Simulation summary

r2SCAN, from the Fermi surface predicts that K5Pd2As2 [No. 63] has a mean intraband plasma frequency of 1.50 eV. r2SCAN, from the Fermi surface predicts that BaIrP [P213] has a mean intraband plasma frequency of 2.41 eV. r2SCAN, from the Fermi surface gives NbVAs [No. 62] a mean intraband plasma frequency of 3.75 eV. r2SCAN+rVV10, from the Fermi surface predicts that YTl2O [No. 129] has a mean intraband plasma frequency of 5.68 eV. PBEsol, from the Fermi surface predicts that LiSc3O4 [Pm-3m] has a mean intraband plasma frequency of 5.71 eV. r2SCAN, from the Fermi surface predicts that NbBe12 [No. 139] has a mean intraband plasma frequency of 4.70 eV. r2SCAN, from the Fermi surface gives MnRh2H [No. 119] a mean intraband plasma frequency of 3.73 eV. r2SCAN, from the Fermi surface gives SrPdP [P63/mmc] a mean intraband plasma frequency of 4.87 eV. r2SCAN, from the Fermi surface predicts that LiNi2P2 [No. 139] has a mean intraband plasma frequency of 4.51 eV. r2SCAN+rVV10, from the Fermi surface predicts that Na2LaPdBi4 [P4/nmm] has a mean intraband plasma frequency of 4.81 eV. r2SCAN+rVV10, from the Fermi surface gives K4AgPbBi2 [Pma2] a mean intraband plasma frequency of 2.01 eV. r2SCAN, from the Fermi surface gives L12 Ni3Cu a mean intraband plasma frequency of 6.58 eV. r2SCAN, from the Fermi surface predicts that antiperovskite Ca3SnN has a mean intraband plasma frequency of 3.06 eV. r2SCAN+rVV10, from the Fermi surface gives BiNbS2 [No. 187] a mean intraband plasma frequency of 5.25 eV. r2SCAN, from the Fermi surface gives YCoIn5 [P4/mmm] a mean intraband plasma frequency of 4.38 eV. r2SCAN, from the Fermi surface predicts that merenskyite (PdTe2) has a mean intraband plasma frequency of 5.73 eV. In experiments on it, the plasma energy is 4.5 eV (in the basal plane, 10 K, infrared reflectivity). r2SCAN, from the Fermi surface predicts that CaPaPt2P2 [No. 164] has a mean intraband plasma frequency of 1.74 eV. r2SCAN, from the Fermi surface gives Ca3Ni2Ge3 [No. 63] a mean intraband plasma frequency of 3.39 eV. r2SCAN, from the Fermi surface gives Mo2BC [No. 63] a mean intraband plasma frequency of 4.84 eV. PBEsol, from the Fermi surface predicts that Ru3Rh3Ge8 [No. 5] has a mean intraband plasma frequency of 2.00 eV. r2SCAN, from the Fermi surface gives LaRhGe3 [No. 107] a mean intraband plasma frequency of 3.97 eV. r2SCAN+rVV10, from the Fermi surface gives Pd2B [No. 58] a mean intraband plasma frequency of 5.88 eV. r2SCAN+rVV10, from the Fermi surface predicts that CaAu [No. 63] has a mean intraband plasma frequency of 4.94 eV. r2SCAN, from the Fermi surface gives Li2AgAl [No. 225] a mean intraband plasma frequency of 8.09 eV.